AFQMC on cohesion (with the RPA's size correction) gives Ca5SiSb2 (space group R-3m) a cohesive energy by AFQMC of 3.29 eV per atom and a share of the cohesive energy that comes from correlation of 38 %.
r2SCAN+U gives the calcium iron oxide Ca2Fe3O8 (space group No. 5) an energy of formation of -1.98 eV/atom.
DFT-r2SCAN predicts that Ca3Lu5Ni4Ge12 (space group Pmmm) has a density of 7.50 g/cm³, an energy above competing phases of 30 meV/atom, a cohesive energy of 4.56 eV/atom and a states at Fermi level of 0.29 per eV per atom.
DFT-r2SCAN gives intermetallic Ta2Ni2Ru (space group No. 139) a shear modulus of 82 GPa and a Young's modulus of 222 GPa.
DFT-r2SCAN gives the potassium iron telluride KFe2Te2 (space group No. 65) a density of 5.12 g/cm³, an energy above competing phases of 45 meV/atom and a cohesive energy of 3.40 eV/atom.
DFT-r2SCAN predicts that TlCl (space group Fm-3m) has an energy of formation of -1.17 eV/atom. Experimentally, TlCl (Pm-3m) has a formation enthalpy of -48.6 kcal/mol (298 K).
DFT-r2SCAN gives sodium lanthanum oxide (space group No. 166) a density of 5.00 g/cm³, an energy above competing phases of 49 meV/atom and a cohesive energy of 5.51 eV/atom.
DFT-r2SCAN predicts that intermetallic ZrCoGa5 (space group No. 123) has a volume of 15.8 Å³/atom.
HSE06 under pressure (with r2SCAN's cells and pressures) gives the cesium thallium indium fluoride Cs2TlInF6 (space group No. 225) a least direct HSE06 gap's slope with the logarithm of the volume of 3.54 eV.
r2SCAN+U+rVV10 predicts that MnNbBr4 (space group P63mc) has an energy of formation of -0.86 eV/atom.
DFT-HSE06 predicts that the rubidium barium copper carbide RbBa2CuC6 (space group No. 187) has a net moment of 0.00 μB/atom.
DFT-r2SCAN predicts that the zirconium platinum carbide ZrPtC (space group No. 216) has a density of 10.06 g/cm³, an energy above competing phases of 1329 meV/atom and a cohesive energy of 5.94 eV/atom.
DFT-r2SCAN predicts that the cadmium tin phosphide CdSnP8 (space group No. 1) has a theoretical band gap of 0.00 eV.
DFT-r2SCAN gives K2Zr2O5 (space group C2/c) a volume of 15.4 Å³/atom. When K2Zr2O5 (Pnna) is measured, the volume is 15.36 Å³/atom (diffraction).
r2SCAN+U gives the potassium nickel oxide KNiO2 (space group No. 152) a density of 3.56 g/cm³.
DFT-PBE gives BeH(BH4) (space group No. 4) a volume of 11.5 Å³/atom.
DFT-PBEsol gives intermetallic V2Fe4BeZn (space group No. 166) a density of 7.80 g/cm³ and a states at Fermi level of 0.90 per eV per atom.
DFT-r2SCAN predicts that MgCdC (space group F-43m) has a net moment of 0.00 μB/atom.
DFT-r2SCAN gives the uranium cobalt silicide UCoSi (space group No. 62) (no spin) a density of 11.97 g/cm³, a cohesive energy of 5.37 eV/atom and a states at Fermi level of 1.335 per eV per atom.
DFT-PBE gives the potassium magnesium titanium selenide K2MgTiSe4 (space group No. 70) a volume of 32.8 Å³/atom.
r2SCAN+U predicts that the cesium iron oxide Cs3Fe4O8 (space group No. 81) has a largest atomic moment of 3.65 μB, a magnetisation of 0.04 T and a lead of parallel spins over the best other order of -226 meV per magnetic atom.
DFT-r2SCAN gives Hg3Te2Se (space group No. 5) an energy of formation of -0.19 eV/atom.
r2SCAN+rVV10 predicts that the cesium calcium indium bromide CsCa2InBr6 (space group No. 146) has a density of 3.81 g/cm³, an energy above competing phases of 23 meV/atom and a cohesive energy of 3.62 eV/atom.
DFT-r2SCAN gives NaIO4 (space group P21/c) a volume of 12.7 Å³/atom. In experiments on NaIO4 (I41/a), the volume is 14.18 Å³/atom (diffraction).
PBEsol against the same mixture gives the vanadium chromium carbide VCr2C2 (space group No. 63) (compare: mixture) an energy in PBEsol above the mixture of its competing phases of 81 meV per atom.
DFT-r2SCAN gives the ruthenium beryllium silicide RuBe2Si (space group No. 225) a net moment of 0.00 μB/atom.
r2SCAN+D4 predicts that ordered P2Br1.5Cl5.5 (space group No. 146) has a theoretical least direct gap of 2.45 eV.
r2SCAN+rVV10 gives cesium silver indium chloride double perovskite (space group No. 225) a volume of 28.3 Å³/atom. When Cs2AgInCl6 (Fm-3m) is measured, the volume is 28.68 Å³/atom (213 K, diffraction).
DFT-PBE gives MnS2 (space group P21/m) an energy of formation of -0.58 eV/atom. Experiment gives MnS2 (Pa-3) a formation enthalpy of -224 kJ/mol, or -0.774 eV/atom (298 K).
DFT-r2SCAN gives intermetallic MnAg4 (space group No. 164) a density of 9.48 g/cm³, a cohesive energy of 2.90 eV/atom and a states at Fermi level of 0.31 per eV per atom.
DFT-r2SCAN gives HfTi4Nb2Ga2 (space group I4/mmm) an energy above competing phases of 89 meV/atom and a states at Fermi level of 1.06 per eV per atom.
PBEsol+DMFT at 600 K predicts that Fe3O4 (space group I41/amd) (double counting: following, kelvin: 600) has a magnetic ions' share of the states at the poorer edge of the gap by DMFT, taken as 0 if there is no gap or a wide band sets it of 55 %.